Computed values

| Compound | Symmetry | Method | Remark | Computed band gap [eV] | lab value |
|---|---|---|---|---|---|
| Bi2Ti2O7 (bismuth pyrotitanate) | P3_1 | r2SCANh | - | 3.75 | Bi2Ti2O7 (pyrochlore, Fd-3m): band gap = 2.8 eV (approximate) |
| KNb3O8 (potassium triniobate) | Cmcm | r2SCAN+rVV10 | - | 3.11 | band gap = 3.7 eV (powder) |
| CdZnTeI2 | Imm2 | r²SCAN | - | 2.12 | - |
| BaPd | P6_3/mmc | r²SCAN | - | 0.00 | - |
| CrTiO3 | R-3 | r²SCAN | - | 0.33 | - |
| NaAg7Ta8O24 | R3 | TASK | - | 3.80 | - |
| InSnAsSe | R3m | HSE | - | 1.11 | - |
| GeSiB38As38 | P3 | HSE | - | 1.75 | - |
| GdTiMoO6 | P2_12_12_1 | r2SCAN+U | - | 1.12 | - |
| Ag2Sc3AsTe4 | R-3m | HSE | without spin-orbit coupling | 0.13 | - |
| ordered Rb0.25K0.75HgSbTe2.5Se0.5 | Pm | DD-r2SCANH with spin-orbit coupling | - | 1.54 | - |
| Ca3Be3Te2O12 | Ia-3d | HSE | - | 5.38 | - |
| RhIrTeO6 | P4_2nm | HSE | - | 1.10 | - |
| VRh3 | Pm-3m | r²SCAN | - | 0.00 | - |
| delafossite cuprous ferrite | - | HSE | - | 1.93 | optical gap = 1.47 eV (at an unstated temperature) |
| ordered Sn0.75Ge0.25As | Pm-3m | r²SCAN | - | 0.00 | - |
| Al4As2S3 | Cc | an optimally tuned hybrid with spin-orbit coupling | - | 3.44 | - |
| Mo4S7 | Pm | HSE | - | 0.06 | - |
| BaSeO3 (barium selenite) | R3m | DD-RSH-CAM with spin-orbit coupling | - | 5.14 | - |
| LaTa2O6 | Pnma | r²SCAN | - | 0.00 | - |
| ordered Ca3Al2Sb3.75As0.25 | Pm | r²SCAN | - | 0.52 | - |
| Be2Ga3BO8 | R3 | HSE | - | 5.57 | - |
| TiSe3 (titanium triselenide) | P2_1/m | HSE | - | 0.51 | - |
| Sc2S3 (scandium(III) sulfide) | C2/m | HSE | - | 1.73 | Sc2S3 (Fddd): band gap = 2.78 eV |
| Sr3PbSeS3 | Pm-3m | HSE | - | 1.99 | - |
| MgHg3Te4 | I-42m | HSE | - | 0.80 | - |
| ZnGaAsS | R3m | DD-RSH-CAM with spin-orbit coupling | - | 2.14 | - |
| Mg2SnAs2 | P-3m1 | r2SCAN+rVV10 | - | 0.27 | - |
| TaMn2 | P63/mmc | r²SCAN | - | 0.00 | - |
| Zn7Al2(Br2)2(OH)14Cl2F4 | P-1 | r2SCAN+rVV10 | - | 2.12 | - |
| FrPbF3 | R3m | HSE | - | 4.25 | - |
| KNaGa2BiSb7 | Pmn2_1 | HSE | - | 0.69 | - |